First-principles data

[HSE06] Y₂ONCl [P3m1, #156]: calculated Eg^dir = 4.13 eV
[HSE06] CsTlSe [P3m1, #156]: calculated Eg^dir = 2.18 eV
[r2SCAN+rVV10] In₂GaAlSe₆ [Pm, #6]: calculated Eg^dir = 1.04 eV
[HSE06] cubic antiperovskite Na₃HSe: calculated Eg^dir = 4.06 eV
[HSE06] CuSCN [P63mc]: calculated Eg^dir = 3.64 eV; vs experiment: CuSCN (rhombohedral beta-CuSCN, R3m): smallest direct gap 3.84 eV (film, UV-vis absorption)
[HSE06] Ba₃BeO₃Te [P6₃/mmc, #194]: calculated Eg^dir = 4.02 eV
[HSE06] CsAgO [Cmcm]: calculated Eg^dir = 2.48 eV
[HSE06+D3] GaF3 [R-3c]: calculated Eg^dir = 7.75 eV, density = 4.52 g/cc, energy relative to competing phases = -976 meV per atom; vs experiment: band gap 9.8 eV, density 4.5 g/cm³
[HSE06] NaMn₂SbS [P4mm, #99]: calculated Eg^dir = 1.60 eV
[HSE06+D3] potassium tetrabromopalladate [P4/mmm, #123]: calculated Eg^dir = 2.54 eV, density = 3.78 g/cc, energy relative to competing phases = -25 meV per atom; vs experiment: optical gap 1.82 eV (single crystal, 8 K, optical absorption), density 3.559 g/cm³
[HSE06] hexagonal GaTe [P63/mmc]: calculated Eg^dir = 1.49 eV; vs experiment: GaTe (P63/mmc): smallest direct gap 1.45 eV (film, optical transmission)
[r2SCAN+rVV10] BaGaSnH [P3m1, #156]: calculated Eg^dir = 0.63 eV
[r2SCAN+rVV10] LaPS₄ [Pnnm, #58]: calculated Eg^dir = 2.30 eV
[HSE06] Ag₂TaNbO₆ [C2/m, #12]: calculated Eg^dir = 3.24 eV, calculated energy gap including spin-orbit interaction = 3.20 eV
[r2SCAN+rVV10] HgPtS₂ [C2/m, #12]: calculated Eg^dir = 1.13 eV
[HSE06] Sn2WO5 [C2/m]: calculated Eg^dir = 3.64 eV